| crystal | symmetry | case | measured | functional | remark | volume [Å³/atom] |
|---|---|---|---|---|---|---|
| SrBaAsI | R3m, No. 160 | - | - | DFT-LDA | - | 35.9 |
| Sc2S2Se | Immm, No. 71 | - | - | PET-OMAD-S (machine-learned potential) | - | 21.9 |
| VBi2O5 | Cmc2_1, No. 36 | - | - | DFT-LDA | doubtful | 14.7 |
| tungstenite (WS2) | P6_3/mmc, No. 194 | at 6 GPa | WS2 (P63/mmc) at ambient pressure: volume = 17.68 Å³/atom (diffraction) | r2SCAN+rVV10 | - | 16.6 |
| KB2NbO6 | R-3, No. 148 | - | - | DFT (PBEsol) | - | 12.6 |
| Ti2TaMo3 | Cmmm | -1% uniaxial strain along [100] | - | EAM (force field) | - | 16.4 |
| RhW2Ta3 | P4/mmm, No. 123 | - | - | PET-MAD-S 1.6 (machine-learned potential) | - | 16.5 |
| IrLiRb2Br6 | P-3m1, No. 164 | biaxial ε_∥ = -2.4%, (11-20) plane | - | r2SCAN meta-GGA | - | 29.4 |
| TaSi2C3 | P3m1, No. 156 | - | - | DFT-LDA | - | 11.3 |
| ZnCu2I3Cl | Cm, No. 8 | - | - | GFN1-xTB (tight binding) | - | 30.5 |
| Au2Zr | I4/mmm, No. 139 | - | - | DFT (PBEsol) | - | 18.2 |
| Zn2Cd2S3Se | Cmm2, No. 35 | uniaxial strain ε = +1.2% along [010] | - | r2SCAN meta-GGA | - | 23.2 |
| MgCaSrPAs | Cmc2_1, No. 36 | - | - | DFT-LDA | - | 24.5 |
| Ag2Ni3Mg | P-3m1, No. 164 | - | - | r2SCAN meta-GGA | - | 13.6 |
| Pd7Te | Fm-3m, No. 225 | - | - | PET-MAD-S 1.6 (machine-learned potential) | - | 15.7 |
| Pb5S2Se3 | I4/mmm, No. 139 | biaxial ε_∥ = +1.5%, (001) plane | - | AM05 | - | 28.2 |
| InAl2Ag3Zr6 | Cmmm, No. 65 | - | - | r2SCAN meta-GGA | - | 19.9 |
| V2Pt3Zn | P4/mmm | +1.5% uniaxial strain along [001] | - | r2SCAN meta-GGA | - | 14.2 |
| In2AsPSe8 | P1, No. 1 | - | - | rVV10 | - | 28.5 |
| SbInS3 | R3c | - | - | revTPSS | - | 25.2 |
| rutile TaO2 | P42/mnm | - | TaO2 (I41/a): volume = 11.31 Å³/atom (diffraction) | DFT (PBEsol) | - | 11.6 |
| white P | P-1, No. 2 | at 0.5 GPa | P (P-1) at ambient pressure: volume = 26.47 Å³/atom (158 K, diffraction) | HSE06+D3(BJ) | - | 22.4 |
| Ti2RuSi2 | C2/m | - | - | r2SCAN meta-GGA | - | 14.7 |
| Al3CuTi2 | R-3m, No. 166 | - | - | MACE-MPA-0 (machine-learned potential) | - | 15.3 |
| HgZnAg8Sr2 | P-6m2, No. 187 | - | - | mBEEF | - | 21.9 |
| PtNi | R-3m | +0.5% biaxial strain in the (11-20) plane | - | r2SCAN meta-GGA | - | 13.5 |
| L12 AgCu3 | Pm-3m | - | - | DFT-LDA | - | 12.2 |
| Hg3Cd3Se5Te | P3m1, No. 156 | biaxial ε_∥ = -1%, (10-10) plane | - | r2SCAN meta-GGA | - | 29.9 |
| Ru2HfZr | Fm-3m, No. 225 | - | - | AM05 | - | 16.7 |
| IrNaCs2Cl6 | Fm-3m, No. 225 | uniaxial strain ε = -0.8% along [110] | - | PET-OMAD-S (machine-learned potential) | - | 26.4 |
| Zn4Mg2S5Te | P3, No. 143 | - | - | DFT-LDA | - | 20.8 |
| AlGa3P2Sb2 | Pmm2, No. 25 | - | - | r2SCAN+rVV10 | - | 24.1 |